Calculated properties

With vdW-DF-C09, we obtain for CdZnSSe [R3m] a computed energy gap of 0.8 eV. When Cd0.5Zn0.5S0.5Se0.5 (wurtzite, P63mc) is measured, the band gap is 2.45 eV (film, 300 K, optical transmission).
With r2SCAN+D3(BJ), we obtain for Ne [Im-3m] (+1% biaxial strain in the (001) plane) a computed energy gap of 13.2 eV. As measured, unstrained Ne (solid, Fm-3m) has a band gap of 21.4 eV (single crystal).
With HSE06+D3, we obtain for C2H9N4O4P [Cc] (at 3 GPa) a computed energy gap of 6.4 eV.
With r2SCAN+SOC, we obtain for AlB2-type TiB2 [P6/mmm] a computed energy gap of 0.0 eV. In experiments on TiB2 (P6/mmm), the band gap is 0 eV (a metal, no gap).
With HSE12s, we obtain for Mg4SSe2Te [C222] a computed energy gap of 3.2 eV.
With r2SCAN, we obtain for CsPbBr3 [P4/mbm] (+2.4% biaxial strain in the (001) plane, other dimensions held) a computed energy gap of 2.3 eV.
With sX-LDA, we obtain for Al4N2AsSb [Pmm2] (+2% biaxial strain in the (100) plane) a computed energy gap of 0.0 eV.
Calculations on PbSnMgTe3 [Imm2] (+1% biaxial strain in the (100) plane) with HSE06 yield a computed energy gap of 0.3 eV.
With HSE06+D3, we obtain for Sb4TeSe3Cl4 [P3m1] (-1.6% biaxial strain in the (0001) plane) a computed energy gap of 1.7 eV.
With vdW-DF, we obtain for Mg3Sc2Co2 [C2/m] (-2.4% uniaxial strain along [001], other dimensions held) a computed energy gap of 0.0 eV.
Calculations on Cd6S5Te [R3] (+1% uniaxial strain along [1-100]) with evGW0@r2SCAN yield a computed energy gap of 2.0 eV.
With HSE06+D3(BJ), we obtain for Hf2VS2Se4 [Cm] a computed energy gap of 0.0 eV.
With HSE06, we obtain for Pb3Hg2SSe4 [R3m] a computed energy gap of 0.6 eV.
With mTASK, we obtain for Ag3SeH [Pm-3m] a computed energy gap of 0.0 eV.
With HSE06, we obtain for Cr3MnSe8 [R-3m] a computed energy gap of 0.0 eV.
Calculations on C4H10N2S4 [P21/c] (at 2 GPa) with PBE0 yield a computed energy gap of 1.9 eV.